Simulation summary

Compound & Space group & experiment & Theory & Volume [Å^3/atom] \\
\hline
Ba$_{3}$Sb$_{2}$P & P$\bar{6}$2m, #189 & - & r2SCAN+rVV10 & 39.2 \\
Ac$_{2}$BrF$_{5}$ & Immm, #71 & - & r²SCAN & 20.0 \\
NbPd$_{2}$Ge$_{3}$ & Pmc2$_{1}$, #26 & - & r²SCAN & 16.4 \\
Mg4Rh2GeSi & P-6m2 & - & r²SCAN & 17.0 \\
Ba$_{2}$Sc$_{2}$O$_{5}$ & Pnma, #62 & - & r²SCAN & 16.3 \\
Ni$_{2}$PdCu$_{5}$ & C2/m, #12 & - & r²SCAN & 11.6 \\
CaInGa & P6$_{3}$mc, #186 & - & r²SCAN & 24.0 \\
Ce$_{3}$Si$_{2}$S$_{8}$Br & C2/c, #15 & volume 23.59 Å³/atom (diffraction) & r²SCAN & 24.0 \\
YRh5Sb2 & Immm & - & r²SCAN & 18.1 \\
Nb$_{2}$FeAl$_{3}$ & P6$_{3}$/mmc, #194 & - & r²SCAN & 15.1 \\
VAu$_{3}$ & P4/nmm, #129 & - & r²SCAN & 17.0 \\
TlNpCl$_{5}$ & C2/c, #15 & - & r2SCAN+rVV10 & 29.7 \\